Calculated properties

According to optB88-vdW, Cu6SbAsSe8 (Amm2) (+1.5% biaxial (001) strain at constant perpendicular cell length) has a DOS near E_F (about ±0.4 eV) of 0.530 states/eV per atom, an energy difference ΔE with respect to the unstrained lattice of 4.172 meV per atom and an average in-plane normal stress (+ tensile, − compressive) of 1.724 GPa.
At the DFT (PBEsol) level, SrGe2O5 (P-1) shows an electron band mass of 0.33 mₑ.
According to PBE0@PBE, LiBS2 (R3m) (at p = 4 GPa) has a calculated lowest direct bandgap of 3.065 eV.
According to DFT (PBE), AlTaO4 (I-4m2) (remark: doubtful: it includes the strain energy of another functional's geometry) has an E_f of -2.81 eV atom⁻¹.
According to GFN1-xTB (tight binding), W3MoS8 (Imm2) ((010) plane strained biaxially by -0.8%) has a calculated bandgap of 1.77 eV. In the lab, Mo0.25W0.75S2 (alloy, P63/mmc) shows a band gap of 2.27 eV (1 layer, 300 K, scanning tunnelling spectroscopy).
According to DFT (PBE), La2NiTi3O10 (I-4m2) ((110) plane strained biaxially by -1.5%) has a DOS near E_F (about ±0.4 eV) of 0.152 states/eV per atom.
At the PBE+D3(BJ) level, NbCl2Br2 (Cm) (at p = 1.5 GPa) shows a cell volume per atom of 24.7 Å^3/atom.
According to PBEsol+D3, Ba2Zn3As2O2 (I4/mmm) ((100) plane strained biaxially by +1.5%) has a calculated bandgap of 0.28 eV.
At the r2SCAN0 level, Ta2O5 (Cmmm) shows a calculated lowest direct bandgap of 5.217 eV. When Ta2O5 (Amm2) is measured, the band gap is 4.0 eV (powder, diffuse reflectance).
At the DFT (PBEsol) level, RbKAu2 (Fm-3m) (at 2 GPa) shows a cell volume per atom of 28.4 Å^3/atom.
At the SevenNet-l3i5 (machine-learned potential) level, TiTaNbSi3 (I4mm) shows a cell volume per atom of 17.1 Å^3/atom.
At the DFT (PBEsol) level, WMoO6 (P4cc) (+1.5% axial strain in the [001] direction) (remark: doubtful) shows an electron band mass of 0.25 mₑ.
At the DFT (PBE) level, BaPbF2I2 (R-3m) shows an E_f of -1.92 eV atom⁻¹.
According to DFT (PBEsol), LaYAl2O6 (I-42m) has a cell volume per atom of 10.4 Å^3/atom.
At the PET-MAD-S 1.6 (machine-learned potential) level, TaGe (F-43m) (remark: without LO-TO splitting) shows a highest optical phonon frequency at Γ of 236 1/cm.
According to DFT (PBEsol), NbW2MoSi8 (Cmmm) ((100) plane strained biaxially by -1.5%) has an energy difference ΔE with respect to the unstrained lattice of 11.37 meV per atom and an average in-plane normal stress (+ tensile, − compressive) of -9.112 GPa.
At the PET-MAD-S 1.6 (machine-learned potential) level, MgCd2S3 (P63mc) (+1% biaxial strain in the (10-10) plane) shows an energy difference ΔE with respect to the unstrained lattice of 1.168 meV per atom and an average in-plane normal stress (+ tensile, − compressive) of 0.771 GPa.
At the DFT (LDA) level, Na2Hf3Cl8 (R-3m) (using the Na2Ti3Cl8 cell parameters) shows a calculated bandgap of 0.00 eV.
At the PET-OMat-S (machine-learned potential) level, ZrN (P6_3/mmc) shows a cell volume per atom of 12.6 Å^3/atom. As measured, ZrN (Fm-3m) has a volume of 11.99 Å³/atom (diffraction).
According to revPBE+D3, Mg6S3Te2Se (P31m) has a cell volume per atom of 26.3 Å^3/atom.
At the DFT (r2SCAN) level, Cu8SbAs3 (Amm2) (+1% biaxial strain in the (010) plane) shows a first-shell Cu bond distance (max.) of 2.776 Å and an ε_⊥ (normal to the (010) plane) of -1.058 %.
According to PET-MAD-S 1.6 (machine-learned potential), HfTiN2 (Pmmn) has a softest optical mode frequency at q = 0 (negative if unstable) of 111.3 1/cm.
At the DFT (PBEsol) level, SnSi3O8 (P2/m) (Pm order) shows a cell volume per atom of 8.9 Å^3/atom.
According to r2SCAN+rVV10, NiAuIn (P6_3/mmc) has a calculated bandgap of 0.00 eV.